Calculated properties

compound	symmetry	theory	remark	result	experiment
orthorhombic S8 Ta3 W1	Imm2	r2SCAN+rVV10	-	site magnetic moment (max.) 0.31 Bohr magnetons; μ_0M_s 0.00 T; abs((N_↑ − N_↓)/(N_↑ + N_↓)) at EF 0.00 %; energy of the lowest non-ferromagnetic order relative to the ferromagnetic state -36 meV per magnetic atom	-
double perovskite Ba2YReO6	-	r2SCAN meta-GGA	the magnetic order is undecided	site magnetic moment (max.) 0.93 Bohr magnetons; μ_0M_s 0.16 T; abs((N_↑ − N_↓)/(N_↑ + N_↓)) at EF 100 %; energy of the lowest non-ferromagnetic order relative to the ferromagnetic state 1 meV per magnetic atom	ordered moment 0.47 μB (powder, for Re, 6 K, elastic neutron scattering)
Co4Ni7Cu	P-3m1	r2SCAN meta-GGA	the magnetic order is undecided	site magnetic moment (max.) 2.00 Bohr magnetons; μ_0M_s 1.13 T; abs((N_↑ − N_↓)/(N_↑ + N_↓)) at EF 70 %; energy of the lowest non-ferromagnetic order relative to the ferromagnetic state 1 meV per magnetic atom	-
tetragonal Co5 Fe4	I4/mmm	r2SCAN meta-GGA	-	site magnetic moment (max.) 2.95 Bohr magnetons; μ_0M_s 2.37 T; abs((N_↑ − N_↓)/(N_↑ + N_↓)) at EF 58 %; energy of the lowest non-ferromagnetic order relative to the ferromagnetic state 223 meV per magnetic atom	-
tetragonal Al2 Co3 Fe1	P4/mmm	r2SCAN meta-GGA	-	site magnetic moment (max.) 3.03 Bohr magnetons; μ_0M_s 0.89 T; abs((N_↑ − N_↓)/(N_↑ + N_↓)) at EF 40 %; energy of the lowest non-ferromagnetic order relative to the ferromagnetic state 21 meV per magnetic atom	-
B2 FeCo	Pm-3m	r2SCAN meta-GGA	-	site magnetic moment (max.) 3.09 Bohr magnetons; μ_0M_s 2.46 T; abs((N_↑ − N_↓)/(N_↑ + N_↓)) at EF 17 %; energy of the lowest non-ferromagnetic order relative to the ferromagnetic state 339 meV per magnetic atom	ordered moment 3 μB (CuZn type, for Fe, ordered state), saturation magnetisation 2.433 T (wairauite)
GdAgSn	P63mc	r2SCAN meta-GGA	-	site magnetic moment (max.) 7.15 Bohr magnetons; μ_0M_s 0.00 T; abs((N_↑ − N_↓)/(N_↑ + N_↓)) at EF 0.00 %; energy of the lowest non-ferromagnetic order relative to the ferromagnetic state -15 meV per magnetic atom	ordered moment 7.2 μB (polycrystal, for Gd, 4 K, neutron powder diffraction)
zircon-type TmCrO4	-	r2SCAN+U	4f moments left out	site magnetic moment (max.) 0.81 Bohr magnetons; μ_0M_s 0.15 T; energy of the lowest non-ferromagnetic order relative to the ferromagnetic state 5 meV per magnetic atom	-
tetragonal Ga3 V4	I4/mmm	r2SCAN meta-GGA	-	site magnetic moment (max.) 1.64 Bohr magnetons; μ_0M_s 0.00 T; abs((N_↑ − N_↓)/(N_↑ + N_↓)) at EF 0.00 %; energy of the lowest non-ferromagnetic order relative to the ferromagnetic state -41 meV per magnetic atom	-
tetragonal Au1 Nb2 Ta1	P42/mmc	r2SCAN meta-GGA	the magnetic order is undecided	site magnetic moment (max.) 0.12 Bohr magnetons; μ_0M_s 0.08 T; abs((N_↑ − N_↓)/(N_↑ + N_↓)) at EF 2 %; energy of the lowest non-ferromagnetic order relative to the ferromagnetic state 1 meV per magnetic atom	-
monoclinic Fe1 Mn1 Si2	P21	r2SCAN meta-GGA	-	site magnetic moment (max.) 1.99 Bohr magnetons; μ_0M_s 0.81 T; abs((N_↑ − N_↓)/(N_↑ + N_↓)) at EF 68 %	-
MnFe2Ga3	P4/mmm	r2SCAN meta-GGA	-	site magnetic moment (max.) 3.24 Bohr magnetons; μ_0M_s 0.00 T; abs((N_↑ − N_↓)/(N_↑ + N_↓)) at EF 0.00 %; energy of the lowest non-ferromagnetic order relative to the ferromagnetic state -96 meV per magnetic atom	-